When ilmenite TiNiO3 (R-3) is calculated with r2SCAN (remark: not the ground state), the volume per atom is 10.0 Å³ per atom. In experiments on it, the volume is 10.11 Å³/atom (diffraction). We ran PET-OMAD-S (machine-learned potential) on ZnMoPt6 (P4/mmm) and found that its second-order elastic constant C44 is 114.8 GPa, its Poisson's ratio (Voigt–Reuss–Hill average) is 0.331, its polycrystalline longitudinal sound velocity is 4.497 km s⁻¹, its isotropic aggregate VS is 2.261 km s⁻¹ and its Debye temperature derived from elastic moduli is 308.0 K.